Computed values

InAlBP3 (Cm), +1.2% uniaxial strain along [010] | PET-MAD-S 1.6 (machine-learned potential) | mean atomic volume 18.8 Å^3/atom
rhombohedral YHfP2 (R-3m, No. 166) | HSE | lowest zone-center optical phonon frequency (negative if imaginary) 127.1 cm⁻¹
Mg2PbSiP4 (I-4) | GGA-PBEsol | lowest zone-center optical phonon frequency (negative if imaginary) 80.24 cm⁻¹
orthorhombic InSbS3 (Pnma, No. 62) | AM05 | computed energy gap 1.41 eV
monoclinic YNaO2 (C2/m, No. 12) | r2SCAN+D3(BJ)-ATM | lowest zone-center optical phonon frequency (negative if imaginary) 141.1 cm⁻¹ | ⟨ε∞⟩ 3.356 | orientationally averaged refractive index in the long-wavelength limit 1.832
orthorhombic Sc2FeRuIn2 (Amm2, No. 38), under uniaxial strain of +3.6% in the [100] direction | GGA-PBEsol | mean atomic volume 17.5 Å^3/atom
Li2Se (Fdd2) | r²SCAN | static k value 10.4
rhombohedral In3Al4P4As3 (R3m, No. 160) | MS1 | computed energy gap 1.30 eV
tetragonal NbVF6 (I4/mmm, No. 139) | GGA-PBEsol | E_f -2.79 eV/atom
tetragonal RuCu8 (I4/mmm, No. 139) | HSE | D(E) averaged from about 0.2 eV below to about 0.2 eV above EF 0.368 states/eV per atom
Gd4P3Sb (Cmmm) | r²SCAN | mean atomic volume 25.4 Å^3/atom
hexagonal Ca3BSbO3 (P63/mmc, No. 194) | GGA-PBEsol | electron band mass 0.71 m₀
BaNi2Ga2 (I4/mmm) | HSEsol | D(E) averaged from about 0.2 eV below to about 0.2 eV above EF 0.481 states/eV per atom
Y2HfTi3Ir4 (C222), +1.6% uniaxial strain along [100] | r²SCAN | mean atomic volume 19.9 Å^3/atom
rhombohedral CaCuAl4Ge2 (R-3m, No. 166) | optB88-vdW | D(E) averaged from about 0.2 eV below to about 0.2 eV above EF 0.210 states/eV per atom
orthorhombic Rh2IrCu3 (Amm2, No. 38) | HSE | mean atomic volume 13.0 Å^3/atom
tetragonal RbI2 (I4/mmm, No. 139) | WC | mean atomic volume 48.4 Å^3/atom
monoclinic Na2CuGaF6 (C2/m, No. 12), at the lattice parameters of Ag2CuGaF6 | GGA-PBEsol | static k value 6.0
trigonal CdPbSeTe (P3m1, No. 156) | SCAN+rVV10 | mean atomic volume 35.9 Å^3/atom
Ba3SrAu2O4Cl2 (Cm) | GGA-PBEsol | computed energy gap 2.25 eV
monoclinic Ag2HgCl2Br2 (C2, No. 5) | GFN1-xTB (tight binding) (remark: doubtful: it relaxed to a cell whose proportions differ from the given one's by over 8%) | electron band mass 0.66 m₀
inverse Heusler Mn2FeGa (F-43m, No. 216), under biaxial strain of -1% in the (001) plane | DFT-LDA (remark: doubtful) | net magnetic moment μ 0.28 μ_B/atom [measured: unstrained Mn2FeGa (tetragonal Heusler (D0_22-type), I4/mmm): saturation moment per atom 0.1775 μB (5 K, magnetometry)]
hexagonal lithium peroxide, +1.6% (0001) biaxial strain, out-of-plane dimension fixed | HSE | computed energy gap 4.28 eV [measured: unstrained LiO (P63/mmc): optical gap 3.0 eV (powder, 295 K, UV/Vis diffuse reflectance)]
orthorhombic TlIn4I5 (Immm, No. 71) | DFT-LDA | E_f -0.79 eV/atom
tetragonal InPdAu6 (I4/mmm, No. 139) | r²SCAN | mean atomic volume 17.5 Å^3/atom
SnSi3 (P2/m) | r²SCAN | shear modulus (VRH average) 51.68 GPa | Young's modulus (Voigt–Reuss–Hill average) 126.5 GPa | polycrystalline Poisson's ratio ν (Hill average) 0.224 | theoretical Vickers hardness (Hv, empirical model) 7.803 GPa | polycrystalline longitudinal elastic wave velocity vl 6.359 km s⁻¹
LaScO3 (R3c), on the lattice of YScO3 | evGW0@PBEsol | computed Eg (direct) 7.213 eV [measured: unstrained LaScO3 (Pnma): band gap 6.0 eV (onset of optical conductivity)]
tetragonal ordered Sc0.5Al0.5N (P-4m2, No. 115), at 2 GPa | HSE | computed energy gap 3.30 eV
MgGaP (P4/nmm) | r²SCAN | E_f -0.40 eV/atom
hexagonal HfNiP (P-6m2, No. 187) | r²SCAN | lowest zone-center optical phonon frequency (negative if imaginary) 131.4 cm⁻¹
rhombohedral Bi3InS6 (R3m, No. 160), under biaxial strain of +1.5% in the (0001) plane | DFT-LDA | strain energy per atom 3.440 meV per atom | mean in-plane stress (negative in compression) 1.536 GPa
hexagonal Ti6Zn2As (P-62m, No. 189) | PET-OMAD-S (machine-learned potential) | compression modulus 119 GPa